[r²SCAN] LaZrSbO₆ (space group P312) (remark: without LO-TO splitting): highest Γ-point phonon frequency = 664 cm⁻¹
[rev-vdW-DF2] InAlSb2 (space group P63mc): volume = 30.1 Å³ per atom
[MEAM (force field)] Fe3Pd5 (space group P4/mmm), -0.8% uniaxial strain along [100]: total energy per atom referenced to zero strain = 0.529 meV/atom, uniaxial normal stress (compression negative) = -1.558 GPa
[GGA-PBEsol] ordered PtGe₁.₅Si₀.₅ (space group Aem2): heat of formation = -0.35 eV/atom
[TM] BaFePtP₂ (space group F222), uniaxially strained by -1.5% along [110]: electronic DOS in a window of about ±0.4 eV centered on the Fermi energy = 0.641 states/eV per atom, max. atomic spin moment m_s = 1.720 Bohr magnetons
[PET-MAD-S 1.6 (machine-learned potential)] RbCuGeF₆ (space group P312): elastic tensor component C44 = 12.94 GPa, ν (Hill average) = 0.416, polycrystalline longitudinal sound velocity = 3.298 km/s, polycrystalline transverse sound velocity = 1.251 km/s, Debye temperature from elastic constants = 164.3 K
[HSE] Cu2In2S3Te (space group C2): calculated band gap E_g = 1.18 eV
[r²SCAN] B2 NiMn (space group Pm-3m), -1% uniaxial strain along [001]: total magnetic moment per atom = 2.41 Bohr magnetons per atom
[GAM] Pb₃Nb₂ZrO₉ (space group P3̄m1): electronic DOS in a window of about ±0.4 eV centered on the Fermi energy = 0.360 states/eV per atom
[r²SCAN+rVV10] TiIr (space group Pm3̄m), pressurized to 8 GPa: volume = 14.4 Å³ per atom [observed: TiIr (P4/mmm) at ambient pressure: volume = 14.74 Å³/atom (diffraction)]
[r²SCAN] Sr₂ZnPBi (space group Cmc2₁), pressurized to 4 GPa: cell length a = 4.361 Å, length of lattice vector b = 15.88 Å, lattice parameter c = 7.755 Å, ρ = 5.944 g/cm^3, mean distance to the closest neighbouring atom = 2.742 Å, smallest first-neighbour distance of bismuth = 2.937 Å
[HSE] NaNbWO₆ (space group P4̄2₁m), +1% (001) biaxial strain: calculated band gap E_g = 3.91 eV
[MACE-MPA-0 (machine-learned potential)] RbAuS₂O₈ (space group P1̄): heat of formation = -1.40 eV/atom
[SevenNet-0 (machine-learned potential)] GaAlBSb₃ (space group Cm): lowest zone-centre optic mode frequency (negative when imaginary) = 52.92 cm⁻¹
[GGA-PBEsol] β-BeO, -0.5% (001) biaxial strain: static k value = 6.9 [observed: unstrained BeO (P63mc): static permittivity = 6.7 (at 1 GHz)]
[optB88-vdW] Zr₅Al₃ (space group I4/mcm) (remark: doubtful: the average over energy may be far from the value at the Fermi level itself, and can even change the other way): electronic DOS in a window of about ±0.4 eV centered on the Fermi energy = 1.128 states/eV per atom
[HSE06+D3] SnF₄ (space group C2/c), pressurized to 3 GPa: calculated band gap E_g = 5.54 eV
[GGA-PBEsol] Co₂Ag₃Al₃ (space group P4/mmm), pressurized to 10 GPa: calculated band gap E_g = 0.00 eV
[GGA-PBEsol] InAlNSb (space group P3m1): heat of formation = -0.01 eV/atom
[r²SCAN] AsNO (space group I2₁2₁2₁): polycrystalline transverse sound velocity = 2.783 km/s, Debye temperature from elastic constants = 373.7 K
[GGA-PBEsol] pyrite-type GeN₂, +0.5% (001) biaxial strain: volume = 8.6 Å³ per atom
[GGA-PBEsol] TiCu₂Al (space group P4/mmm): elastic tensor component C13 = 119.3 GPa, elastic tensor component C33 = 183.7 GPa, elastic tensor component C44 = 109.3 GPa, max. atomic spin moment m_s = 0.521 Bohr magnetons, ν (Hill average) = 0.293, polycrystalline longitudinal sound velocity = 5.994 km/s
[HSE] WFeRu₆ (space group P4/mmm) (remark: not the ground state; doubtful): volume = 13.8 Å³ per atom
[HSE] ordered Cs₁.₅Rb₀.₅KP (space group P3m1): volume = 41.5 Å³ per atom
[r²SCAN] Ruddlesden–Popper Li₂SrNb₂O₇ (space group I4/mmm), -0.5% (001) biaxial strain: total energy per atom referenced to zero strain = 0.674 meV/atom, average in-plane normal stress (+ tensile, − compressive) = -1.712 GPa
[PET-OMat-S (machine-learned potential)] Fe₃Sn (space group Pm3̄n): lowest zone-centre optic mode frequency (negative when imaginary) = 50.09 cm⁻¹
[r²SCAN] TaRuMn₂O₈ (space group Imm2): total magnetic moment per atom = 0.25 Bohr magnetons per atom
[GGA-PBEsol] GdNiPb₂ (space group P4/nmm): total magnetic moment per atom = 1.78 Bohr magnetons per atom
[PBEsol+DMFT] HfCrPd₆ (space group P4/mmm): largest long-lived d-shell local moment in the paramagnetic state = 4.100 Bohr magnetons, largest instantaneous d-shell moment m_inst = 4.231 Bohr magnetons
[PBEsol+SOC] FePt2Cd (space group P4/mmm): total magnetic moment per atom = 0.87 Bohr magnetons per atom
[MACE-MPA-0 (machine-learned potential)] Sr₂Rh₄NiSn₃ (space group P4̄m2): bulk modulus B = 79 GPa
[PET-OMat-S (machine-learned potential)] MnPtNi4 (space group Cmmm) (remark: without LO-TO splitting): highest Γ-point phonon frequency = 255 cm⁻¹